NbTaK2O6 [P4mm], under uniaxial strain of +1.5% in the [100] direction by PBE → energy relative to the unstrained cell 2.790 meV/atom, uniaxial stress, positive in tension 4.654 GPa
NiPt [R-3m], -1% biaxial strain in the (0001) plane by PBE → lattice constant a 2.687 Å, lattice constant c 12.86 Å, density 15.73 g/cm³, mean distance to the nearest neighbour 2.645 Å, shortest distance from Ni to its first shell of neighbours 2.645 Å, longest distance from Ni to its first shell of neighbours 2.687 Å
SnTiSe4 [I-4m2] by MACE-MPA-0 (machine-learned potential) → volume 29 Å³ per atom
Ga3InO6 [R3], +2.4% (0001) biaxial strain by PBE → calculated band gap 1.8 eV [expt.: In0.5Ga1.5O3 (alloy, monoclinic beta-Ga2O3 type (dominant), C2/m): band gap 4.55 eV (film)]
InAlP2 [P3m1], +0.5% biaxial strain in the (0001) plane by GLLB-SC → calculated smallest direct gap 2.401 eV [expt.: In0.5Al0.5P (zincblende random alloy, F-43m): smallest direct gap 2.6 eV (film, low-temperature optical absorption)]
Ta2AlLaO8 [P2] by PBE (remark: without LO-TO splitting) → highest zone-center phonon frequency 799 cm⁻¹
fcc calcium [Fm-3m] by PBEsol → density of states within about 0.2 eV of the Fermi level 1.249 states/eV per atom, mean Fermi velocity 3.600 10⁵ m/s, shear modulus (Hill average) 8.36 GPa, Young's modulus (Hill average) 21.74 GPa, elastic constant C11 23.15 GPa, elastic constant C12 15.73 GPa [expt.: shear modulus 7.35 GPa, Young's modulus 19.6 GPa (α (fcc)), C11 22.8 GPa (single crystal), C12 18 GPa]
PbSi3CGe3 [Pmm2] by GFN1-xTB (tight binding) → volume 21 Å³ per atom
NiRuCl6, isolated sheet, ε_biax = -0.5% in plane by PBEsol → electron affinity 5.8 eV
indium monosulfide (InS) [P63/mmc] by PBEsol → volume 22 Å³ per atom [expt.: InS (Pnnm): volume 23.29 Å³/atom (diffraction)]
TaNb3N4 [R-3m], at 4 GPa by revTPSS → density of states within about 0.2 eV of the Fermi level 0.429 states/eV per atom
Fe3Y2GeSi [Pmma] by PBE → largest spin moment on one atom 2.170 μB
HfSiC2 [R3m] by PET-MAD-S 1.6 (machine-learned potential) → formation energy -0.1 eV per atom
BiGaNi6 [Pmm2] by PET-OMat-S (machine-learned potential) → formation energy 0.0 eV per atom
SnPb4Se5 [I4/mmm], -0.8% (001) biaxial strain by GFN1-xTB (tight binding) → volume 25 Å³ per atom
BiInPt6 [P4/mmm] by PET-MAD-S 1.6 (machine-learned potential) → volume 17 Å³ per atom